First-principles data

DFT-LDA predicts that a (010)-oriented orthorhombic caesium lead bromide surface (film 4.5 angstroms in thickness) has an IP of 6.3 eV. Experiment gives CsPbBr3 (orthorhombic perovskite, Pnma) an ionisation energy of 6.53 eV (film, UPS with fitted band onset).
DFT (PBEsol) gives intermetallic TiCu2Al (P4mm, no. 99) a density of states N(E) averaged over approximately E_F ± 0.2 eV of 0.647 states/eV per atom and a Fermi velocity averaged over the Fermi surface of 3.597 10⁵ m/s.
PBEsol+D3(BJ) predicts that the (100) surface of Ga2AlAs3 (Imm2) (10.2 Å film) has a calculated band gap E_g of 0.8 eV.
DFT (PBE) gives a (110)-oriented tetragonal lanthanum carbide surface (film 5.6 angstroms in thickness) a workfunction of 2.2 eV.
DFT (PBEsol) gives FeCo2Si6 (P-3m1) a frequency of the lowest Γ-point optical mode (negative values denote imaginary frequencies) of 94.85 cm⁻¹.
PET-OMat-S (machine-learned potential) predicts that a (010)-oriented Si3CSn2 surface (Imm2, no. 44) (film 11.8 angstroms in thickness) has a specific surface energy of 1.0 J/m².
DFT (PBEsol) predicts that the neutral point defect Va_N in a sheet of Al2BN3 (cell size N_atoms = 24) has a workfunction of 2.6 eV.
DFT (PBEsol) predicts that the neutral point defect Va_Hf (site 2 of 2) in Hf3ZrO8 (hafnium zirconium oxide) (I-42m, no. 121) (cell size N_atoms = 24) (remark: doubtful: the cell may not be fully relaxed) has a mean radial shift ⟨Δr⟩ of the defect's first neighbours (negative if inward) of 0.194 Å and a maximum host-atom displacement of 0.264 Å.